Calculated properties

At the PBE0@PBE level, a 2D sheet of 3R-gallium monoselenide (2 layers thick) shows a calculated band gap of 2.86 eV. Experiment gives GaSe (R3m) a band gap of 3.5 eV (film, doped, 1 layer, 77 K, Scanning tunnelling spectroscopy). At the GGA-PBEsol level, the (11-20) surface of CuPt-ordered Ga2PAs (space group R3m) (5.9 Å film) shows a calculated band gap of 0.21 eV. Experiment gives bulk GaP0.5As0.5 (alloy, F-43m) a band gap of 2.05 eV. According to mBJ, HfZrTiGeO₈ (space group Pmmm) has a calculated band gap of 2.89 eV. At the GGA-PBEsol level, Ba3SnO5 (space group I4/mcm) (remark: doubtful) shows a calculated band gap of 1.34 eV. At the PBE0@PBE level, Mg₂ZnO₃ (0 1 0) (space group Immm) (8.5 Å slab) shows a calculated band gap of 4.81 eV. According to GGA-PBEsol, PdZnAl (space group F4̄3m) has a calculated band gap of 0.00 eV. At the LDA level, TaWC₂ (space group P4/mmm) shows a calculated band gap of 0.00 eV. At the GGA-PBE level, CsNaH₂O₂ (space group Pm) shows a calculated band gap of 2.46 eV. At the GGA-PBE level, a (100) film of GaAl3 (about 13 Å thick ({211} on the underlying cubic axes), with In for the outermost Ga) shows a calculated band gap of 0.00 eV. According to GGA-PBE, VCoCuAl (1 1 0) (space group P4mm) (7.8 Å slab) has a calculated band gap of 0.00 eV. At the PBE+D3(BJ) level, a 2D sheet of Bi₂Te₂S (space group R3̄m) (2 layers thick) shows a calculated band gap of 0.57 eV. When bulk Bi2Te2S (R-3m) is measured, the band gap is 0.22 eV (polycrystal, from the Seebeck coefficient against temperature). At the r²SCAN+rVV10 level, Sc (scandium) (space group Fm3̄m) shows a calculated band gap of 0.00 eV. Experiment gives Sc (phase not stated) a band gap of 0 eV (metallic, no gap). According to GGA-PBEsol, alpha-quartz silicon(IV) oxide (0001) (space group P3₁21) (5.5 Å slab) has a calculated band gap of 3.66 eV. In experiments on bulk SiO2 (quartz, P3121), the band gap is 9.0 eV (approximate). At the r²SCAN level, MnFePtCo (space group P4mm) shows a calculated band gap of 0.00 eV. According to GGA-PBE, Ga₂AlP₃ (1 0 0) (space group Imm2) (11.7 Å slab) has a calculated band gap of 1.25 eV. According to r²SCAN, Li₄RhH₄ (space group I4/m) has a calculated band gap of 0.00 eV.